Calculated properties

HfVTa4Nb4 (No. 2) by HSE06 hybrid DFT => calculated band-gap energy 0.00 eV
Eu2Pd3 (Immm) by rev-vdW-DF2+U => calculated band-gap energy 0.00 eV
Ruddlesden–Popper Sr3Ti2O7, under +2.25% shear between [100] and [001] by HSE06 hybrid DFT => calculated band-gap energy 3.43 eV [observed: unstrained Sr3Ti2O7 (layered perovskite, I4/mmm): band gap = 3.2 eV]
Ba4MnZn3Ge4 (No. 121) by DFT-LDA => calculated band-gap energy 0.00 eV
BaSr2Bi2 (No. 164) by HSE06 hybrid DFT (remark: doubtful: two programs disagree under PBEsol) => calculated band-gap energy 1.34 eV
ordered BaS0.5Se0.5 (No. 123), lattice parameters set to Sr2SSe values by SCAN0 => calculated band-gap energy 3.45 eV
Zr2HfNbSe8 (No. 12), +2% biaxial strain parallel to (100) by HSE06 hybrid DFT => calculated band-gap energy 0.00 eV
VFeCoGe (F-43m) by r2SCAN meta-GGA => calculated band-gap energy 0.00 eV
Na4Hg4Te3Se (No. 8) by HSE06 hybrid DFT => calculated band-gap energy 1.68 eV
argyrodite Li6PO5Cl by DSH => calculated band-gap energy 9.61 eV
Sr2Cu2CoO2S2 (No. 139) by HSE06 hybrid DFT => calculated band-gap energy 0.00 eV
Cd2Al2Se3Te2 (No. 164) by HSE06+D3 => calculated band-gap energy 1.81 eV
ScBiS3 (No. 161), +0.8% uniaxial deformation along [1-100] by r²SCANh => calculated band-gap energy 2.48 eV
tetragonal perovskite potassium metaniobate by HSE06 hybrid DFT => calculated band-gap energy 2.95 eV
WTi2Al (P42/mmc) by r²SCAN+SOC => calculated band-gap energy 0.00 eV
HfSnPtSe6 (R3), at 3 GPa by HSE06+D3(BJ) => calculated band-gap energy 0.70 eV
MgZn3Se4 (P-43m) by HISS+SOC => calculated band-gap energy 2.94 eV
LuAlCl6 (No. 5) by HSE06+D3 => calculated band-gap energy 6.19 eV
tellurium(VI) oxide (No. 62) by HSE12s+SOC => calculated band-gap energy 3.47 eV [observed: TeO3 (R-3c): band gap = 3.1 eV (reanalysis of a published diffuse reflectance spectrum)]
ordered MgSe0.25Te0.75 (No. 121), +0.8% biaxial strain parallel to (001) by HSE06 hybrid DFT => calculated band-gap energy 3.04 eV
MnGa4 (No. 229) by HSE06 hybrid DFT => calculated band-gap energy 0.00 eV [observed: band gap = 0 eV (a metal, no gap)]
4H-SnS2 (P63mc), +1.8% shear strain between [0001] and [1-100] by B3LYP => calculated band-gap energy 2.68 eV [observed: unstrained SnS2 (4-layer polytype, P63mc): band gap = 2.22 eV (optical absorption)]
InGa2Sb3 (I-4m2), at 1 GPa by HSE06 hybrid DFT => calculated band-gap energy 0.62 eV
K2TaSCl5 (I4mm) by TPSS => calculated band-gap energy 2.31 eV
strontium orthogermanate (No. 11), at 4 GPa by DD-PBE0+SOC => calculated band-gap energy 7.04 eV
La5Te (No. 123), lattice parameters set to Y5Te values by HSE06 hybrid DFT => calculated band-gap energy 0.00 eV
IrRh3 (No. 139) by HSE06 hybrid DFT => calculated band-gap energy 0.00 eV
MgAuZn2Se4 (No. 121), +1.2% biaxial strain parallel to (001) by HSE06 hybrid DFT => calculated band-gap energy 0.00 eV
β-barium fluorozirconate, -1.5% biaxial strain parallel to (001) by DD-r²SCANH => calculated band-gap energy 11.89 eV
LaLuAg2Cu2Zn6 (No. 44) by SG4 => calculated band-gap energy 0.00 eV
K2CdZnP2 (No. 187) by DFT (PBEsol) => calculated band-gap energy 0.22 eV
Sr2Ca2Bi2S (I4/mmm), -4.5% uniaxial strain along [001] by evGW0@r²SCAN => calculated band-gap energy 1.15 eV